Task: estimate the r²SCAN result for In4Ni5Mn [P4/mmm].
Answer: net magnetization 0.45 μ_B/atom

Task: estimate the MVS result for Heusler AlCo2Ta (-1% biaxial strain in the (001) plane).
Answer: net magnetization 0.50 μ_B/atom
In the lab, unstrained AlCo2Ta (L2_1, Fm-3m) shows a saturation moment per atom of 0.375 μB.

Task: estimate the DFT-LDA result for Al2MnGe [Cmcm] (spins alternating (100) planes).
Answer: net magnetization 0.00 μ_B/atom

Q: What does GGA-PBEsol give for CuCr2Se4 [Fd-3m] (-1.5% uniaxial strain along [111])?
A: The net magnetization is 0.73 μ_B/atom.
As measured, unstrained CuCr2Se4 (Fd-3m) has a saturation moment per atom of 0.7243 μB (single crystal, saturation magnetization).

Task: estimate the GGA-PBEsol result for Al3CuPtCo [Pmm2].
Answer: net magnetization 0.23 μ_B/atom

Q: What does SOGGA give for FePt2Zn [P4/mmm] (+2.4% biaxial strain in the (001) plane)?
A: The net magnetization is 0.88 μ_B/atom.

Q: What does r²SCAN+rVV10 give for Cu5O8 [F-43m] (remark: doubtful)?
A: The net magnetization is 0.38 μ_B/atom.

Q: What does GGA-PBEsol give for Rh6V7 [R-3m]?
A: The net magnetization is 0.06 μ_B/atom.

Task: estimate the PBEsol+SOC result for CrSe [P63/mmc].
Answer: net magnetization 1.67 μ_B/atom

Q: What does r²SCAN give for La4Ni3PtO10 [P-1] (-1% biaxial strain in the (001) plane)?
A: The net magnetization is 0.22 μ_B/atom.

Q: What does GGA-PBEsol give for NiMnPd6S8 [P2/m] (+1% uniaxial strain along [100], other dimensions held)?
A: The net magnetization is 0.23 μ_B/atom.

Q: What does GGA-PBEsol give for NiPd2Fe [P4/mmm] (+1% biaxial strain in the (001) plane)?
A: The net magnetization is 1.13 μ_B/atom.

Task: estimate the GGA-PBEsol result for Cu2Gd [Imma] (+3% biaxial strain in the (001) plane, other dimensions held).
Answer: net magnetization 2.39 μ_B/atom

Q: What does r²SCAN give for U2Ni2In [P4/mbm] (+2.4% biaxial strain in the (001) plane, other dimensions held)?
A: The net magnetization is 0.78 μ_B/atom.

Task: estimate the HSE result for Fe2PtNiN [P4/mmm] (at 5 GPa).
Answer: net magnetization 1.29 μ_B/atom

Q: What does HISS give for Al3Cu8CoTi4 [P4/mmm] (-0.8% biaxial strain in the (001) plane) (remark: doubtful: the cells may be in different spin or electronic states, so their differences needn't come from the stated change)?
A: The net magnetization is 0.39 μ_B/atom.

Q: What does AM05 give for Mn3FeHg2Al2 [Fmmm]?
A: The net magnetization is 1.34 μ_B/atom.

Q: What does vdW-DF-C09 give for PtMn2Cr [Fm-3m] (remark: doubtful)?
A: The net magnetization is 1.20 μ_B/atom.

Q: What does DFT-LDA give for Y2MnS4 [Fd-3m]?
A: The net magnetization is 0.71 μ_B/atom.

Q: What does r²SCAN give for Sr3CaNi4O8 [Pm]?
A: The net magnetization is 0.50 μ_B/atom.

Q: What does r²SCAN give for Zr4NiN5 [I4/m]?
A: The net magnetization is 0.16 μ_B/atom.

Task: estimate the GGA-PBEsol result for CuMn4Hf5 [P4/mmm] (+2.4% uniaxial strain along [110]) (remark: doubtful).
Answer: net magnetization 0.19 μ_B/atom

Q: What does r²SCAN give for MoMgF6 [P-31c] (+1.6% biaxial strain in the (0001) plane)?
A: The net magnetization is 0.25 μ_B/atom.

Task: estimate the r²SCAN result for ZnMn5 [Cmmm] (remark: doubtful).
Answer: net magnetization 0.42 μ_B/atom